DFT results

Calculations on AlHfAu2 [Fm-3m] with r2SCAN meta-GGA yield an atomisation energy per atom of 4.72 eV/atom. Calculations on YBCO-124 (Ba2YCu4O8) with vdW-DF-cx yield a B0 of 121 GPa. In experiments on it, the bulk modulus is 112 GPa (124, 301 K, high-pressure x-ray diffraction). Calculations on PbF2 [Fm-3m] with r2SCAN+rVV10 yield a sound velocity, longitudinal of 3.78 km/s, a transverse sound velocity vt of 1.76 km/s and a Debye temp. of 229 K. When it is measured, the longitudinal speed of sound is 3.43 km/s (fluorite, polycrystal), the transverse speed of sound is 1.72 km/s (fluorite, polycrystal) and the Debye temperature is 221.2 K (fluorite, 300 K, from elastic constants, from room-temperature elastic constants, Hill average, ultrasonic pulse). With r2SCANh, we obtain for alpha-Li2IrO3 [C2/m] (remark: without LO-TO splitting) a highest phonon wavenumber at q = 0 (without LO–TO splitting) of 707 cm-1. When Li2IrO3 (C2/m) is measured, the highest zone-centre phonon is 640 cm⁻¹ (powder, micro-Raman). With r2SCAN+rVV10, we obtain for Na7Co2O6 [C2/c] a cell volume per atom of 14 Å^3/atom. As measured, Na7Co2O6 (C2/c) has a volume of 14.47 Å³/atom (diffraction). With r2SCAN0, we obtain for TiP-type MoC a B0 of 387 GPa. Calculations on bismuthinite (Bi2S3) [Pnma] with r2SCAN0 yield a cell volume per atom of 26 Å^3/atom. In the lab, it shows a volume of 25.36 Å³/atom (diffraction). With BLYP, we obtain for LaSbS2Br2 [P21/c] (remark: it relaxed far from the starting structure) a calculated band-gap energy of 2.3 eV. Calculations on cooperite (PtS) (with r2SCAN cell and atomic positions) with LC-ωPBE yield a calculated smallest direct gap of 6.38 eV. When PtS (P42/mmc) is measured, the optical gap is 0.8 eV (300 K, direct). With revPBE+D3, we obtain for Co3O4 [Fd-3m] (remark: D3 may have made this false; the highest polar mode's) a long-wavelength transverse optical (TO) phonon frequency of 605 cm-1. With r2SCANh, we obtain for Ta2K3AsSe11 [Cc] a calculated band-gap energy of 2.1 eV. Calculations on transjordanite (Ni2P) with vdW-DF-cx yield a magnetic moment per atom of 0.0 Bohr magnetons per atom. With TASK, we obtain for YAG (Al5Y3O12) [Ia-3d] (with r2SCAN cell and atomic positions) a calculated band-gap energy of 6.2 eV. In the lab, it shows a band gap of 8.0 eV. With MS2, Reuss's bound, as under hydrostatic pressure, we obtain for magnesite (MgCO3) [R-3c] a B0 of 112 GPa. Experimentally, MgCO3 (R-3c) has a bulk modulus of 112 GPa (calcite type, acoustic measurement). With r2SCAN meta-GGA, we obtain for MnNa2Ge2Se6 [I4/mcm] (remark: in its own antiferromagnetic order) a magnetic moment per atom of 0.0 Bohr magnetons per atom. Calculations on CaMgSi [Pnma] with PBE+D3 yield a lattice parameter a of 7.353 Å, a length of lattice vector b of 4.375 Å and a c lattice constant of 8.173 Å. In the lab, it shows a = 7.482, b = 4.432, c = 8.313 Å (on the paper's own axes).